Computed values

S$_{3}$TaTl in #62
functional: optB86b-vdW
E$_{f}$: -0.86 eV/atom

SmNbO4 in C2/c
functional: revPBE
ε$_{inf}$: 4.57

Au$_{3}$Y in #59
functional: r2SCAN+D4
E$_{f}$: -0.76 eV/atom

cubic F$_{2}$Sr
functional: r2SCAN+D4
calculated electronic band gap: 7.63 eV

BaHo2CuO5 in Pnma
functional: r2SCANh
remark: 4f levels left out
calculated minimum direct energy gap: 3.00 eV

gamma′-AlNi$_{3}$ in #221
functional: HSE06+D3
shear modulus (isotropic average): 104 GPa
tensile modulus (isotropic): 266 GPa
isotropic Poisson ratio ν: 0.283
elastic stiffness constant C$_{11}$: 274 GPa
elastic stiffness constant C$_{12}$: 170 GPa
elastic stiffness constant C$_{13}$: 170 GPa
experiment: shear modulus 77.8 GPa (L1_2), Young's modulus 200 GPa, Poisson's ratio 0.308 (γ', polycrystalline average), C11 230 GPa (L1_2, extrapolated to 0 K), C12 149 GPa

C14 Laves phase Fe$_{2}$Nb
functional: revPBE+D3
E$_{f}$: -0.17 eV/atom
experiment: formation enthalpy -61.4 kJ/mol (C14)

InPS$_{4}$ in #82
functional: PBE0
average volume per atom: 25.3 Å³/atom
experiment: volume 23.87 Å³/atom (diffraction)